Computed values

| Compound | Symmetry | System | Functional | Result | lab value |
|---|---|---|---|---|---|
| rock-salt ZrN | Fm-3m | +3% biaxial strain in the (111) plane | PET-OMat-S (machine-learned potential) | cell volume per atom 12.5 Å³ per atom | unstrained ZrN (Fm-3m): volume = 11.99 Å³/atom (diffraction) |
| ordered Cs1.5Li1.5P | R-3m | - | GGA-PBEsol | cell volume per atom 30.7 Å³ per atom | - |
| SnCdAs2 | P-4m2 | +1.2% biaxial strain in the (001) plane | r²SCAN | cell volume per atom 28.7 Å³ per atom | - |
| InKO2 | Pna2_1 | - | GGA-PBEsol | Hill-averaged shear modulus GH 17.94 GPa; modulus of elasticity (Hill average) 45.75 GPa; Hill-averaged Poisson ratio 0.275; polycrystalline longitudinal sound velocity 3.635 km s⁻¹; transverse elastic wave velocity in the polycrystal 2.025 km s⁻¹ | - |